Within HISS, Ba2Pd4SbS7 in Cm (close pair) (remark: doubtful: it includes the strain energy of another functional's geometry) is found to have a pair interaction energy E_int (negative values indicate attraction) of -0.985 eV.
Within DFT-r2SCAN, tellurium substituting for arsenic (TeAs) (site 1 of 2) in Ga5As3Se3 in Pmm2 (1 out of 12) (remark: doubtful) is found to have a ΔE_sub of 1.4 eV.
Neutral interstitial carbon (C_{i}) in NbZrGe2Sb2 in P4mm (24-atom simulation cell, with respect to the elemental phases) was studied in LAK (remark: doubtful: it includes the strain energy of another functional's geometry), where its formation enthalpy equals 2.8 eV.
Manganese substituting for iron (MnFe) in Ni8PtCoFe2 in P2/m (1 out of 4) was studied in DFT-r2SCAN, where its D(E) averaged from about 0.4 eV below to about 0.4 eV above E_F equals 0.811 states/eV per atom, its near-E_F spin polarization equals -59.28 %, its net μ_spin per cell equals 27.96 μ_B and its highest spin moment of any atom equals 3.563 μ_B.
Within SOGGA, In3Zn6YLa2Mg3 in F222 (remark: doubtful: it includes the strain energy of another functional's geometry) is found to have an E_mix (ref. MgLaZn2In and MgYZn2In, both F222) of 2.067 meV atom⁻¹.
Within MACE-MPA-0+D3(BJ) (machine-learned potential), Be2GeSiAs2P2 in P1 is found to have a bulk modulus B of 95 GPa.
Within HISS, double perovskite PtZnLa2O6 is found to have a calculated band-gap energy of 4.3 eV.
Within r2SCAN+rVV10, aluminum substituting for platinum (AlPt) in PtSnNbS6 in P3m1 (1 out of 4) is found to have a D(E) averaged from about 0.4 eV below to about 0.4 eV above E_F of 0.411 states/eV per atom.
FeSi4As2P2 in P1 was studied in DFT-PBEsol, where its E_mix (ref. FeSi4P4 and FeSi4As4, both P1) equals 13.15 meV atom⁻¹.
Within HSE12, RuLa2Ca in C2/m is found to have a calculated band-gap energy of 0.0 eV.
Ba5SrS3I6 in Cm was studied in rVV10 (remark: doubtful), where its conduction-band effective mass equals 0.80 mₑ.
Ti2BiSb in P21 was studied in DFT-r2SCAN, where its D(E) averaged from about 0.4 eV below to about 0.4 eV above E_F equals 0.605 states/eV per atom and its E_mix (ref. TiBi and TiSb, both P213) equals 7.210 meV atom⁻¹.
Neutral interstitial lithium (Li_{i}) in SnIn2Mg3O8 in Cm (28-atom host supercell) was studied in DFT-HSE06, where its calculated largest gap near E_F equals 2.688 eV and its calculated occupied-unoccupied gap equals 0.000 eV.
Within vdW-DF-C09, the (11-20) surface of Ba2MgAu in R3m (19.0 Å film) (remark: doubtful: it includes the strain energy of another functional's geometry) is found to have a surface energy of 0.7 J/m2.
Within HISS, the (101) facet of Zn3AgRh2 in P4/mmm (11.5 Å thick) is found to have a D(E) averaged from about 0.2 eV below to about 0.2 eV above E_F of 0.253 states/eV per atom.
Nitrogen substituting for oxygen (NO) (site 2 of 3) in tellurium dioxide in Ima2 (1 out of 32) was studied in MS1 (remark: doubtful: it includes the strain energy of another functional's geometry), where its ΔE_sub equals 4.4 eV.
Within PET-OMat-S (machine-learned potential), the (010) facet of Al5Co6Ge in Cmmm (6.0 Å thick) is found to have a surface energy of 1.9 J/m2.
Within DFT-HSE06, cadmium substituting for bismuth (CdBi) in Bi2Pd4Ba in P4_2/mnm (1 out of 8) is found to have a ΔE_sub of 0.4 eV.
A neutral calcium antisite on the cesium site (CaCs) in MnCaCs2F6 in Fm-3m (30-atom simulation cell, with respect to the elemental phases) was studied in DFT-r2SCAN, where its formation enthalpy equals 1.3 eV.
Within MS-B86bl, sulfur substituting for carbon (SC) in Ta2CN in P-6m2 (1 out of 8) is found to have a D(E) averaged from about 0.4 eV below to about 0.4 eV above E_F of 0.432 states/eV per atom.
A slab model of the (10-10) surface of SnCo3Ta2 (around 13 Å in thickness, indices relative to the ordered structure's axes, outermost Co exchanged for Fe) was studied in DFT-r2SCAN, where its D(E) averaged from about 0.2 eV below to about 0.2 eV above E_F equals 0.702 states/eV per atom, its near-E_F spin polarization equals -33.00 % and its highest spin moment of any atom equals 3.240 μ_B.
Within TASK, Al3ZnCo2 in P4/mmm is found to have a calculated band-gap energy of 0.0 eV.
The (100) facet of Au2Pd8Te in C2/m (13.7 Å thick) was studied in BLYP, where its D(E) averaged from about 0.2 eV below to about 0.2 eV above E_F equals 0.794 states/eV per atom.
L12 Fe3Ge was studied in DFT (LDA), where its D(E) averaged from about 0.4 eV below to about 0.4 eV above E_F equals 1.117 states/eV per atom, its near-E_F spin polarization equals -56.21 % and its highest spin moment of any atom equals 2.098 μ_B. As measured, it has an ordered moment of 2.2 μB (for Fe, magnetization and Mossbauer spectroscopy).
Within DFT-HSE06, the (101) surface of Ag3Cu7 in P4/mmm (11.2 Å film) is found to have a work function Φ of 4.2 eV.
Within PBEsol+D3(BJ), Te3Se8IO3 in P1 (distant dopant pair) is found to have a calculated largest gap near E_F of 0.494 eV and a calculated occupied-unoccupied gap of 0.494 eV.
BaPd4B in Pnma was studied in PET-OMat-S (machine-learned potential), where its formation energy from the elements equals -0.5 eV atom⁻¹.
Within BEEF-vdW, a neutral carbon-site vacancy (VC) (site 2 of 3) in Nb4TaC5 in R-3m (40-atom simulation cell, with respect to the elemental phases) (remark: doubtful: it includes the strain energy of another functional's geometry) is found to have a formation enthalpy of 0.3 eV.
Within DFT-PBEsol, the (110) facet of SnNiCoZr in F-43m (8.8 Å thick) is found to have a work function Φ of 4.0 eV.
Within DFT-PBEsol, IrCo3Mo12 in Fm-3 is found to have a formation energy from the elements of 0.0 eV atom⁻¹.
Within rVV10, zirconium triselenide in P2_1/m is found to have an average volume per atom of 25 A^3/atom. Experiment gives it a volume of 23.74 Å³/atom (diffraction).
Within DFT-PBEsol, the (0001) facet of Pd3Pt3Mo in P6_3/m (4.5 Å thick) is found to have a surface energy of 2.0 J/m2.